Cs6K3AlSb4 (P63/mmc): calculated and measured properties

Volume
- calculated, r²SCAN+rVV10: 42.5 Å³/atom
- experiment: 43.50 Å³/atom (diffraction)